DFT results

When WVS3Te [P3m1] is calculated with DFT (LDA), the magnetization M is 0.08 Bohr magnetons per atom. When Mn2CoIn [F-43m] is calculated with r2SCAN+rVV10 (remark: not the ground state), the magnetization M is 2.07 Bohr magnetons per atom. Experimentally, it has a saturation moment per atom of 0.475 μB (polycrystal, 5 K, SQUID).